Simulation summary

Calculations on Cs2AgBiCl6 double perovskite (Fm-3m) with SevenNet-0+D3(BJ) (machine-learned potential) (remark: without LO-TO splitting) yield a highest zone-center phonon frequency of 271 cm-1. Experiment gives Cs2AgBiCl6 (Fm-3m) a highest zone-centre phonon of 282 cm⁻¹ (powder, Raman). With r2SCAN, we obtain for CaAg2Si2 (I4/mmm) a volume of 19 Å³/atom. Calculations on AlTiO3 (R-3, rhombohedral) (biaxial ε∥ = -0.5%, (0001) plane) with r2SCAN yield a density of states within about 0.2 eV of the Fermi level of 0.383 states/eV per atom, a spin polarisation near the Fermi level of 100 %, a largest spin moment on one atom of 0.727 μB, an energy relative to the unstrained cell of 0.661 meV/atom and a mean in-plane stress, positive in tension of -2.307 GPa. Calculations on ordered ZnSe<sub>0.5</sub>Te<sub>0.5</sub> (#166) with LDA (remark: doubtful: it includes the strain energy of another functional's geometry) yield a formation energy of -0.3 eV/atom. Calculations on In2O3 (P63/mmc) (at 4 GPa) with HSE06 yield a volume of 13 Å³/atom. When In2O3 (R-3c) at ambient pressure is measured, the volume is 12.61 Å³/atom (diffraction). With r2SCAN, we obtain for CdSnO2 (I-42d) (remark: without LO-TO splitting) a highest zone-center phonon frequency of 430 cm-1. Calculations on ordered InP<sub>0.25</sub>As<sub>0.25</sub>Sb<sub>0.5</sub> (#160) with LDA yield a formation energy of -0.1 eV/atom. With Stillinger-Weber (force field), we obtain for Hg<sub>3</sub>STe<sub>2</sub> (#36) a shear modulus (Hill average) of 16.02 GPa, a Young's modulus (Hill average) of 43.30 GPa, a highest zone-centre vibration of the computed cell of 334.8 cm⁻¹, a Poisson's ratio (Hill average) of 0.351, a longitudinal speed of sound in a polycrystal of 2.943 km/s and a transverse speed of sound in a polycrystal of 1.410 km/s. Calculations on ordered W<sub>0.5</sub>Mo<sub>0.5</sub>S<sub>0.5</sub>Se<sub>1.5</sub> (#31) with LDA yield a computed band gap of 0.8 eV. With HSE06, we obtain for Ta<sub>5</sub>Cu (#65) a bulk modulus of 198 GPa. With r2SCAN, we obtain for Mg2SeS (P-4m2) (2 + 2 superlattice) a volume of 24 Å³/atom. Calculations on BiSO<sub>3</sub>F (#11) with SevenNet-l3i5 (machine-learned potential) yield a lowest optical phonon at the zone centre (negative if imaginary) of 35.78 cm⁻¹. Calculations on ordered Al<sub>0.6</sub>Ga<sub>0.4</sub>Sb<sub>0.4</sub>As<sub>0.6</sub> (#8) with r2SCAN yield a static dielectric constant of 12. With HSE06, we obtain for GaAl2As3 (P3m1) (remark: doubtful: it includes the strain energy of another functional's geometry) a formation energy of -0.6 eV/atom. Calculations on CsRb2TlCl4 (P2/m) with PET-OMat-S (machine-learned potential) yield a formation energy of -1.9 eV/atom. With optB86b-vdW, we obtain for Mg4CuGa (I422) (+3% biaxial strain in the (100) plane) a volume of 19 Å³/atom. With r2SCAN, we obtain for LuTaO4 (Cmc21) (on the lattice of LaTaO4) a static dielectric constant of 34. Experiment gives unstrained LuTaO4 (M'-type fergusonite, P2/a, P2/c) a static permittivity of 16.2 (ceramic, 300 K, infrared reflectivity fit). With optPBE-vdW, we obtain for Sb<sub>2</sub>Te<sub>5</sub> (#43) (remark: doubtful: it relaxed to a cell whose proportions differ from the given one's by over 8%) a formation energy of 0.0 eV/atom. Calculations on SrPtSb-type BaPtAs with HSE06 yield a volume of 26 Å³/atom. With r²SCAN+D3(BJ), we obtain for CsOsF<sub>6</sub> (#166) (+2.4% shear deformation between [1-100] and [11-20]) a computed band gap of 2.1 eV. Calculations on BeZnCd<sub>2</sub>SeTe<sub>3</sub> (#38) with PBEsol yield a hole mass (harmonic mean over directions) of 0.192 m_e, a shear modulus (Hill average) of 20.83 GPa, a Young's modulus (Hill average) of 54.90 GPa, a highest zone-centre vibration of the computed cell of 448.7 cm⁻¹, an energy of mixing from BeZn3SeTe3 and BeCd3SeTe3 in the Amm2 structure of 8.050 meV/atom and a Poisson's ratio (Hill average) of 0.318. Calculations on Fe2Si (P-3m1) (+2.25% shear strain between [0001] and [11-20]) with PBEsol yield a lowest optical phonon at the zone centre (negative if imaginary) of 220.5 cm⁻¹. Calculations on AgCu<sub>2</sub>I<sub>4</sub> (#82) with PBEsol yield a lowest optical phonon at the zone centre (negative if imaginary) of 41.46 cm⁻¹. With r2SCAN, we obtain for RbNaO6 (C2/m) (remark: without LO-TO splitting) a highest zone-center phonon frequency of 1359 cm-1. With LDA, we obtain for TiSiC<sub>2</sub> (#186) a mean electron effective mass of 0.33 m_e. Calculations on bronze-phase TiO<sub>2</sub> (uniaxially strained by +1% along [001]) with HISS yield a computed smallest direct gap of 5.363 eV. Measurements on unstrained TiO2 (anatase, I41/amd) find a smallest direct gap of 3.98 eV (experiment quoted from earlier work). With HSE06, we obtain for HfGa<sub>2</sub>Al<sub>3</sub> (#115) a density of states within about 0.2 eV of the Fermi level of 0.256 states/eV per atom. Calculations on NaPbIrH6 (F-43m) with SevenNet-0 (machine-learned potential) yield a formation energy of -0.2 eV/atom. With rev-vdW-DF2, we obtain for ZrHf<sub>2</sub>Ru (#99) a density of states within about 0.2 eV of the Fermi level of 1.062 states/eV per atom and a mean Fermi velocity of 3.450 10⁵ m/s. Calculations on TiAl<sub>2</sub> (#63) with r2SCAN (remark: doubtful) yield a Drude plasma energy (mean over directions) of 3.738 eV and a resistivity times mean free path, ρλ (mean over directions) of 13.55 10⁻¹⁶ Ω m². Calculations on epsilon-MoO<sub>3</sub> (uniaxially strained by +1.5% along [001]) with r²SCAN+rVV10 yield a lowest optical phonon at the zone centre (negative if imaginary) of 96.45 cm⁻¹. Calculations on Mo<sub>2</sub>Si<sub>3</sub>C<sub>5</sub> (#160) (uniaxially strained by -1% along [0001]) with HSE06 yield a computed band gap of 0.0 eV.